Calculated properties

Q: What does HISS give for the (100) surface of NbSiC2 in Pmn21 (6.3 Å film)?
A: The computed band gap is 0.54 eV.

Task: estimate the r²SCAN+D4 result for the (100) face of InLaO in P4/nmm, tetragonal (10.1 Å thick film).
Answer: computed band gap 0.00 eV

Q: What does HSE06 give for the (101) face of Mn$_5$NbV$_4$ in P4/mmm, tetragonal (5.6 Å thick film)?
A: The computed band gap is 0.00 eV.

Q: What does HSE06 give for a (001) film of BaSnCuSe3 (about 9 Å thick (on the ordered crystal's own axes), with Te for the outermost Se)?
A: The computed band gap is 0.00 eV.

Q: What does r2SCAN give for NbPd in P4/mmm, tetragonal?
A: The computed band gap is 0.00 eV.

Task: estimate the PBEsol result for a (010) slab of CGe$_9$ (film thickness ~8 Å) (remark: doubtful: the gap is so narrow that the bands may be crossed or inverted).
Answer: computed band gap 0.10 eV

Q: What does r²SCAN+rVV10 give for TaRhCu2Ni2 in Imm2?
A: The computed band gap is 0.00 eV.

Q: What does HSE06 give for the (10$\bar{1}$0) face of CaCu$_2$Si in P6$_3$/mmc, hexagonal (7.0 Å thick film)?
A: The computed band gap is 0.00 eV.

Task: estimate the GW (G0W0@HSE06) result for AlGaTe$_3$ in Cc, monoclinic.
Answer: computed band gap 1.80 eV

Q: What does r²SCAN+SOC give for Ge$_3$Lu$_3$Ru$_2$ in Cmcm, orthorhombic?
A: The computed band gap is 0.00 eV.

Q: What does MS-B86bl give for the titanium aluminum oxide Ti3AlO in Cmcm?
A: The computed band gap is 0.00 eV.

Task: estimate the HSE06 result for the (100) face of Ge$_2$Lu$_2$Mg in P4/mbm, tetragonal (7.1 Å thick film).
Answer: computed band gap 0.00 eV

Q: What does HSE06 give for the (100) face of Au$_6$Hf$_2$Ru in C2/m, monoclinic (12.0 Å thick film)?
A: The computed band gap is 0.00 eV.

Q: What does MS0 give for CdHg$_4$SSe$_4$ in Imm2, orthorhombic?
A: The computed band gap is 0.00 eV.

Q: What does r²SCAN+rVV10 give for Al$_3$Ni$_7$ in C2/m, monoclinic?
A: The computed band gap is 0.00 eV.

Q: What does OFR2 give for the (100) face of Cr$_8$N in P4$_2$/mnm, tetragonal (16.5 Å thick film)?
A: The computed band gap is 0.00 eV.

Q: What does MS-PBEl give for Co$_2$Ge$_2$V in I4/mmm, tetragonal?
A: The computed band gap is 0.00 eV.

Task: estimate the r2SCAN result for the (11-20) surface of GaAlAsSb in R3m (6.3 Å film).
Answer: computed band gap 0.44 eV

Q: What does HSE06+D3(BJ) give for a 2D sheet of CuNb$_2$Se$_6$ in C2/m, monoclinic (thickness of 2 layers)?
A: The computed band gap is 0.00 eV.

Q: What does HSE06 give for CaGeO$_3$ in C2/c, monoclinic?
A: The computed band gap is 4.95 eV.

Q: What does HSE06 give for the (11$\bar{2}$0) face of Co$_2$Ge$_2$Ni in P$\bar{6}$m2, hexagonal (3.9 Å thick film) (remark: not the ground state)?
A: The computed band gap is 0.00 eV.

Task: estimate the HSE06 result for the (101) face of B$_2$W$_3$ in P4/mbm, tetragonal (8.4 Å thick film).
Answer: computed band gap 0.00 eV

Task: estimate the HSE03 result for a (001) slab of Pt$_2$Ta (~8 Å thick ({11-20} of the parent hexagonal lattice), outermost Ta replaced by Al).
Answer: computed band gap 0.00 eV

Q: What does HSE06 give for the (110) face of BaBiHgNa in F$\bar{4}$3m, cubic (5.7 Å thick film)?
A: The computed band gap is 1.23 eV.

Q: What does HSE06 give for the (010) face of La$_2$Sb in Pnma, orthorhombic (10.1 Å thick film)?
A: The computed band gap is 0.00 eV.
In the lab, bulk La2Sb (I4/mmm) shows a band gap of 0 eV (a metal, no gap).

Task: estimate the LDA result for the (001) face of AlGa$_2$InS$_6$ in C2/c, monoclinic (6.2 Å thick film).
Answer: computed band gap 1.97 eV

Task: estimate the HSE06 result for FSSm in P4/nmm, tetragonal (remark: doubtful).
Answer: computed band gap 1.04 eV
In the lab, FSSm (P4/nmm) shows a band gap of 2.53 eV (optical absorption edge).

Task: estimate the r2SCAN result for a (110) slab of Co$_2$CuTi$_3$ (film thickness ~8 Å) (remark: doubtful).
Answer: computed band gap 0.00 eV

Task: estimate the vdW-DF3-opt2 result for a 2D sheet of TeZr in P4/nmm, tetragonal (thickness of 2 layers).
Answer: computed band gap 0.00 eV

Task: estimate the HSE06 result for the (11$\bar{2}$0) face of C$_2$MoSc in P6$_3$/mmc, hexagonal (4.7 Å thick film).
Answer: computed band gap 0.00 eV

Q: What does BEEF-vdW give for InO$_4$P in I$\bar{4}$, tetragonal?
A: The computed band gap is 3.48 eV.
Experiment gives InO4P (orthorhombic, Cmcm) a band gap of 4.5 eV.

Task: estimate the r2SCAN result for O$_7$Sb$_2$Te$_2$ in C2/m, monoclinic.
Answer: computed band gap 2.74 eV